{"formula": "BiPtBaO6", "sg": "#149", "case": "+0.5% uniaxial strain along [11-20]", "xc": "MS2", "density of states N(E) averaged over approximately EF ± 0.2 eV [states/eV per atom]": 0.878}
{"formula": "MgAu2GeO4", "sg": "I-4", "case": "on the lattice of MgAg2GeO4", "xc": "TASK", "density of states N(E) averaged over approximately EF ± 0.2 eV [states/eV per atom]": 0.318}
{"formula": "silver aluminum sulfide", "sg": "#160", "xc": "HSE06 hybrid DFT", "theoretical band gap Eg [eV]": 2.7, "experiment": "AgAlS2 (I-42d): band gap 3.13 eV (single crystal, room-temperature gap)"}
{"formula": "ZnMgSe2", "sg": "#160", "case": "-1.2% biaxial strain in the (0001) plane", "xc": "HSE06 hybrid DFT", "theoretical band gap Eg [eV]": 2.8}